Simulation summary

| compound | symmetry | method | remark | result | expt. |
|---|---|---|---|---|---|
| D03-ordered Fe$_{3}$Al | - | r²SCAN | - | maximum on-site magnetic moment 2.64 μ_B; J$_{s}$ 1.79 T; magnitude of the spin polarisation P at the Fermi energy 71 %; energetic preference for ferromagnetism over the lowest-lying alternative ordering 121 meV per magnetic atom | ordered moment = 2.14 μB (D03, for Fe, the other Fe site, not Fe1), saturation magnetisation = 1.4 T |
| triclinic FeWO$_{4}$ | P$\bar{1}$, triclinic | HSE | - | maximum on-site magnetic moment 3.43 μ_B; J$_{s}$ 0.00 T; energetic preference for ferromagnetism over the lowest-lying alternative ordering -7 meV per magnetic atom | FeWO4 (P2/c): ordered moment = 4.75 μB (for Fe, 30 K, neutron powder diffraction) |
| hexagonal Ti$_{3}$V$_{2}$Ge$_{3}$ | P6$_{3}$/mcm, hexagonal | r²SCAN | - | maximum on-site magnetic moment 1.10 μ_B; J$_{s}$ 0.00 T; magnitude of the spin polarisation P at the Fermi energy 0.00 %; energetic preference for ferromagnetism over the lowest-lying alternative ordering -51 meV per magnetic atom | - |
| HfPdAl | Amm2 | r²SCAN | the magnetic order is undecided | maximum on-site magnetic moment 0.33 μ_B; J$_{s}$ 0.10 T; magnitude of the spin polarisation P at the Fermi energy 22 %; energetic preference for ferromagnetism over the lowest-lying alternative ordering 1 meV per magnetic atom | - |
| orthorhombic CeNiGa$_{2}$ | Cmmm, orthorhombic | r²SCAN | the magnetic order is undecided | maximum on-site magnetic moment 0.86 μ_B; J$_{s}$ 0.00 T; magnitude of the spin polarisation P at the Fermi energy 0.00 %; energetic preference for ferromagnetism over the lowest-lying alternative ordering -3 meV per magnetic atom | - |
| tetragonal Zr$_{5}$Au$_{3}$ | P4/mmm, tetragonal | r²SCAN | the magnetic order is undecided | maximum on-site magnetic moment 0.51 μ_B; J$_{s}$ 0.00 T; magnitude of the spin polarisation P at the Fermi energy 0.00 %; energetic preference for ferromagnetism over the lowest-lying alternative ordering -4 meV per magnetic atom | - |
| cubic Gd$_{3}$ScO$_{6}$ | Ia$\bar{3}$, cubic | HSE | - | maximum on-site magnetic moment 6.87 μ_B; J$_{s}$ 0.00 T; energetic preference for ferromagnetism over the lowest-lying alternative ordering -3 meV per magnetic atom | - |
| orthorhombic W$_{3}$Mn$_{3}$B$_{4}$ | Amm2, orthorhombic | r²SCAN | - | maximum on-site magnetic moment 2.48 μ_B; J$_{s}$ 0.00 T; magnitude of the spin polarisation P at the Fermi energy 0.00 %; energetic preference for ferromagnetism over the lowest-lying alternative ordering -13 meV per magnetic atom | - |
| orthorhombic BaMn$_{2}$O$_{3}$ | Immm, orthorhombic | r²SCAN | - | maximum on-site magnetic moment 3.92 μ_B; J$_{s}$ 0.00 T; energetic preference for ferromagnetism over the lowest-lying alternative ordering -126 meV per magnetic atom | ordered moment = 4.7 μB (for Mn, roughly, at 3 K, by neutron diffraction, on a powder) |
| C14 NbMn$_{2}$ | - | r²SCAN | - | maximum on-site magnetic moment 2.98 μ_B; J$_{s}$ 0.00 T; magnitude of the spin polarisation P at the Fermi energy 0.00 % | - |
| triclinic Fe$_{38}$O$_{39}$ | P$\bar{1}$, triclinic | r²SCAN+U | - | maximum on-site magnetic moment 3.91 μ_B; J$_{s}$ 0.00 T; energetic preference for ferromagnetism over the lowest-lying alternative ordering -35 meV per magnetic atom | - |
| orthorhombic LiAgF$_{3}$ | Cmmm, orthorhombic | r²SCAN | - | maximum on-site magnetic moment 0.57 μ_B; J$_{s}$ 0.00 T | - |
| monoclinic EuSnI$_{4}$ | P2$_{1}$, monoclinic | r²SCAN | the magnetic order is undecided | maximum on-site magnetic moment 6.93 μ_B; J$_{s}$ 0.32 T; energetic preference for ferromagnetism over the lowest-lying alternative ordering 0.0 meV per magnetic atom | - |
| tetragonal Fe$_{5}$Ga$_{3}$Ge$_{2}$ | P4/mmm, tetragonal | r²SCAN | - | maximum on-site magnetic moment 2.82 μ_B; J$_{s}$ 0.00 T; magnitude of the spin polarisation P at the Fermi energy 0.00 %; energetic preference for ferromagnetism over the lowest-lying alternative ordering -61 meV per magnetic atom | - |
| orthorhombic La$_{3}$FeO$_{6}$ | Cmc2$_{1}$, orthorhombic | r²SCAN | - | maximum on-site magnetic moment 3.62 μ_B; J$_{s}$ 0.37 T; energetic preference for ferromagnetism over the lowest-lying alternative ordering 1 meV per magnetic atom | - |
| orthorhombic Cu$_{2}$VO$_{5}$ | Pnnm, orthorhombic | r²SCAN+U | - | maximum on-site magnetic moment 0.67 μ_B | - |
| tetragonal MnFeAl$_{2}$ | P4/mmm, tetragonal | r²SCAN | - | maximum on-site magnetic moment 3.16 μ_B; J$_{s}$ 0.00 T; magnitude of the spin polarisation P at the Fermi energy 0.00 %; energetic preference for ferromagnetism over the lowest-lying alternative ordering -84 meV per magnetic atom | MnFeAl2 (alloy, Pm-3m): saturation moment per atom = 0.4725 μB (5 K, vibrating sample magnetometry) |
| cubic TaMn$_{3}$ | Fm$\bar{3}$m, cubic | r²SCAN | - | maximum on-site magnetic moment 3.83 μ_B; J$_{s}$ 0.23 T; magnitude of the spin polarisation P at the Fermi energy 3 %; energetic preference for ferromagnetism over the lowest-lying alternative ordering -61 meV per magnetic atom | - |
| double perovskite barium manganese tungstate | - | r²SCAN+U | - | maximum on-site magnetic moment 4.24 μ_B; J$_{s}$ 0.00 T; energetic preference for ferromagnetism over the lowest-lying alternative ordering -8 meV per magnetic atom | ordered moment = 4.5 μB (for Mn, give or take 0.1, at 2 K, by neutron diffraction, on a powder) |
| tetragonal LiFe$_{4}$Ni$_{15}$ | P4/mmm, tetragonal | r²SCAN | - | maximum on-site magnetic moment 3.18 μ_B; J$_{s}$ 1.21 T; magnitude of the spin polarisation P at the Fermi energy 45 %; energetic preference for ferromagnetism over the lowest-lying alternative ordering 11 meV per magnetic atom | - |
| rhombohedral Fe$_{3}$Zn$_{2}$ | R$\bar{3}$m, rhombohedral | r²SCAN | - | maximum on-site magnetic moment 2.73 μ_B; J$_{s}$ 0.00 T; magnitude of the spin polarisation P at the Fermi energy 0.00 %; energetic preference for ferromagnetism over the lowest-lying alternative ordering -15 meV per magnetic atom | - |
| monoclinic NaCu(SO$_{4}$)F | C2/c, monoclinic | r²SCAN+U | - | maximum on-site magnetic moment 0.77 μ_B; J$_{s}$ 0.00 T; energetic preference for ferromagnetism over the lowest-lying alternative ordering -16 meV per magnetic atom | - |
| monoclinic Tl$_{2}$MoF$_{5}$ | C2/c, monoclinic | HSE | - | maximum on-site magnetic moment 1.71 μ_B; J$_{s}$ 0.00 T; energetic preference for ferromagnetism over the lowest-lying alternative ordering -12 meV per magnetic atom | - |
| orthorhombic TmMnSi | Pnma, orthorhombic | r²SCAN | 4f moments left out | maximum on-site magnetic moment 3.53 μ_B; J$_{s}$ 0.00 T; magnitude of the spin polarisation P at the Fermi energy 0.00 %; energetic preference for ferromagnetism over the lowest-lying alternative ordering -130 meV per magnetic atom | - |